Calculated properties

alpha-cadmium(II) sulfate by r2SCAN0 -> calculated E_gap 6.61 eV
TlTaS3 [Pnma], on the r2SCAN structure by PBE0 -> calculated E_gap 1.76 eV [experiment: optical gap 0.78 eV (at an unstated temperature)]
rock-salt SmTe [Fm-3m], 4f electrons in the valence, on the r2SCAN+U structure by B3LYP -> calculated E_gap 1.20 eV [experiment: band gap 0.63 eV (cubic, 4f-5d transition)]
Na3VB6O13 [P212121], on the r2SCAN structure by B3LYP (remark: it relaxed far from the starting structure) -> calculated E_gap 5.42 eV
KAg2SbS3 [P-1], on the r2SCAN structure by G0W0@r2SCAN -> calculated E_gap 2.80 eV
black orthorhombic caesium lead iodide, on the r2SCAN+rVV10 structure by LC-ωPBE -> calculated E_gap 6.35 eV
tetragonal CsAuBr3 perovskite [I4/mmm] by HSE06 -> calculated E_gap 1.58 eV [experiment: band gap 1.6 eV (optical measurement)]
Li2In2GeS6 [Cc], on the r2SCAN structure by B3LYP -> calculated E_gap 3.45 eV [experiment: band gap 3.45 eV (powder)]